DFT results

| Formula | Symmetry | Case | expt. | Method | Remark | Result |
|---|---|---|---|---|---|---|
| chalcopyrite CuGaTe2 | - | temperature: 300 | thermal conductivity = 6.7 W/(m K) (300 K, less the electrons' part, lattice part) | Boltzmann equation in r2SCAN+rVV10 | - | average lattice thermal conductivity at 300 K (r2SCAN+rVV10) 13.2 W/(m·K); smallest principal value of the lattice thermal conductivity tensor at 300 K from the Boltzmann transport equation with r²SCAN 13.17 W/(m·K); lattice thermal conductivity anisotropy ratio κ_max/κ_min at 300 K (BTE, r2SCAN) 1.00; average phonon broadening relative to mode frequency at 300 K from the BTE with the r2SCAN functional 0.99 %; ratio of coherence conductivity κ_c to total lattice thermal conductivity κ_L at 300 K (BTE with the r2SCAN functional) 1.19 % |
| YFe5Ga7 | Imm2 | - | - | r2SCAN | - | rigidity modulus 67 GPa; Young's modulus (Y) 168 GPa |
| Pr4SnBi2 | I-42d | - | - | r2SCAN+rVV10 | - | formation energy -1.02 eV atom⁻¹ |
| CeZnGe | P6_3/mmc | - | - | r2SCAN | the magnetic order is undecided | maximum local moment m_max 1.05 Bohr magnetons; magnetization 0.00 T; abs((N_↑ − N_↓)/(N_↑ + N_↓)) at E_F 0.00 %; magnetic energy difference ΔE = E_other − E_FM (lowest-energy other order) 0.0 meV per magnetic atom |
| ordered W0.75Mo0.25 | Fm-3m | start: PBEsol | - | G₀W₀@PBEsol | - | PBEsol+G0W0 quasiparticle lifetime of electrons 2 eV above the Fermi level 13.0 fs; PBEsol+G₀W₀ inelastic mean free path (IMFP) of 2 eV electrons 6.8 nm; hole lifetime at 2 eV (G0W0 on PBEsol) 15.2 fs; hot-hole inelastic scattering length at 2 eV by G0W0 starting from PBEsol 7.9 nm; PBEsol+G₀W₀ inelastic mean free path (IMFP) of 5 eV electrons 1.8 nm |
| TiNbRe2 | Fm-3m | - | - | Ziman's formula (on r2SCAN's electron-phonon coupling, with PBEsol's spin-orbit correction) | - | r2SCAN phonon-limited temperature coefficient of resistivity α at 300 K with any correction for spin-orbit coupling 0.380 % per K |
| CaSn(BO3)2 | R-3 | - | - | DD-r2SCANH with spin-orbit coupling | - | computed energy gap 7.78 eV |
| MgHgSi2P4 | I-4 | - | - | r2SCAN+rVV10 | - | computed energy gap 1.77 eV |